DFT results

compound; space group; system; functional; remark; result; observed
monoclinic Na2MnF6; C2/m, monoclinic; cell parameters taken from Ag2MnF6; vdW-DF-C09; -; largest local spin magnetic moment μ_spin 2.659 Bohr magnetons; -
rhombohedral DyPdCu3Au; R3m, rhombohedral; -; GAM; -; "spin polarization near the Fermi level -77.47 %; largest local spin magnetic moment μ_spin 4.495 Bohr magnetons"; -
α-LiIO3; -; -1% axial strain in the [0001] direction; MACE-MPA-0 (machine-learned potential); -; V/N 13.8 Å^3/atom; unstrained LiIO3 (P63): volume = 13.44 Å³/atom (diffraction)
SnGe5Se5Te; P2/m; -; GGA-PBEsol; -; computed electronic band gap 0.00 eV; -
orthorhombic Co7Ag; Fmm2, orthorhombic; -; r²SCAN; -; "density of states within about 0.2 eV of the Fermi energy 0.754 states/eV per atom; spin polarization near the Fermi level -67.29 %; largest local spin magnetic moment μ_spin 1.864 Bohr magnetons"; -
orthorhombic ZrMoWN3; Imm2, orthorhombic; -; N12; -; enthalpy of formation -0.42 eV/atom; -
tetragonal PbCdSe2; I-42d, tetragonal; -; LDA; -; enthalpy of formation -0.35 eV/atom; -
triclinic C18H12N4; P-1, triclinic; -; r2SCAN+rVV10; -; V/N 10.4 Å^3/atom; volume = 11.19 Å³/atom (295 K, diffraction)
cubic NbCoNiAl; P-43m, cubic; -; r²SCAN; doubtful; V/N 13.2 Å^3/atom; -
cubic Li6PO5I; F-43m, cubic; -; r²SCAN; -; V/N 11.4 Å^3/atom; -
rhombohedral BaMnS2O8; R-3, rhombohedral; -; MACE-MPA-0 (machine-learned potential); -; "elastic tensor component C44 32.61 GPa; νH 0.258; longitudinal wave velocity of the polycrystalline aggregate 4.756 km/s; transverse sound velocity vt of the polycrystalline aggregate 2.717 km/s; θD from the mean sound velocity 374.5 K"; -
rhombohedral Co5Cu3; R-3m, rhombohedral; (0001) biaxial strain, ε∥ = +2.25%, ε⊥ = 0; r²SCAN; -; total magnetic moment per atom 1.16 Bohr magnetons per atom; -
orthorhombic Pd2B; Pnnm, orthorhombic; -; AM05; -; density of states within about 0.2 eV of the Fermi energy 0.278 states/eV per atom; -
Cr2TaMoC4; Cm; -; PET-OMat-S (machine-learned potential); -; bulk elastic modulus 318 GPa; -
MoCo5; Cmmm; -1.5% biaxial strain in the (100) plane; r²SCAN; -; "density of states within about 0.2 eV of the Fermi energy 0.924 states/eV per atom; spin polarization near the Fermi level -32.00 %; largest local spin magnetic moment μ_spin 1.717 Bohr magnetons; E(ε) − E(0) 4.335 meV/atom; average in-plane stress (tensile positive) -4.048 GPa"; -
hexagonal PdS; P6_3/mmc, hexagonal; -; MACE-MPA-0 (machine-learned potential); -; V/N 16.7 Å^3/atom; PdS (P42/m): volume = 17.08 Å³/atom (diffraction)
monoclinic ordered LaAl0.75In0.25; C2/m, monoclinic; -; r²SCAN; -; In-site bond length averaged over the 4 nearest neighbours 2.894 Å; -
tetragonal Pb3Sc2Cr2As2O5; I4/mmm, tetragonal; -; GGA-PBEsol; -; V/N 16.1 Å^3/atom; -
tetragonal FePdNi6; P4/mmm, tetragonal; -; HSE06; -; "density of states within about 0.2 eV of the Fermi energy 0.293 states/eV per atom; spin polarization near the Fermi level -34.18 %; largest local spin magnetic moment μ_spin 3.491 Bohr magnetons"; -
monoclinic Ag2CdCl4; C2/m, monoclinic; -; MACE-MPA-0 (machine-learned potential); without LO-TO splitting; maximum zone-center phonon frequency (no LO-TO splitting) 241 1/cm; -
BaSb3; P21/c; -3.6% biaxial strain in the (001) plane, other dimensions held; HSE06; -; "average nearest-neighbour interatomic distance 2.970 Å; shortest Ba–neighbor distance in the first coordination shell 3.477 Å; distance from Ba to its farthest first-shell neighbor 3.767 Å"; -
yuanjiangite (AuSn); -; (0001) in-plane biaxial strain of -1%; LAK; -; V/N 24.9 Å^3/atom; unstrained AuSn (P63/mmc): volume = 22.35 Å³/atom (diffraction)
In2Ga2ZnCuO8; Pm; -; GGA-PBEsol; -; "density of states within about 0.4 eV of the Fermi energy 0.166 states/eV per atom; spin polarization near the Fermi level -80.59 %; largest local spin magnetic moment μ_spin 0.611 Bohr magnetons"; -
corundum-type Mg4Ta2O9; -; P-3c1 atomic arrangement with 50% mixed pairs; GGA-PBEsol; -; enthalpy of formation -2.93 eV/atom; -